MgZnSe₂ (P6₃mc, No. 186) was studied in PBE+D3, where its calculated bandgap equals 1.81 eV.
Within LAK, ZrSi₅N₈ (I4̄, No. 82) is found to have a calculated bandgap of 4.18 eV.
Within GW (G₀W₀@LDA), magnesium metagermanate (P4mm, No. 99) is found to have a calculated bandgap of 3.53 eV. Experiment gives MgGeO3 (Pbca) an optical gap of 5.68 eV (polycrystal, 295 K, diffuse reflectance).
α-Sr2VO4 (I4/mmm) (+1.5% biaxial strain in the (110) plane, other dimensions held) was studied in SCAN, where its calculated bandgap equals 0.00 eV. Experimentally, Sr2VO4 (I4/mmm) has a band gap of 0.2 eV (film, optical conductivity).
Sr₂H₂ClBr (P4mm, No. 99) (4 GPa) was studied in HSE06@PBE, where its calculated bandgap equals 4.72 eV.
silica (Ima2, No. 46) was studied in r²SCAN, where its calculated bandgap equals 6.41 eV. Experimentally, SiO2 (quartz, P3121) has a band gap of 9.0 eV (approximate).
ScCuZr2O6 (I-42m) was studied in r²SCAN, where its calculated bandgap equals 1.08 eV.
LaThRu₆B₄ (P6/mmm, No. 191) (-3% (101̄0) biaxial strain) was studied in LDA (VWN), where its calculated bandgap equals 0.00 eV.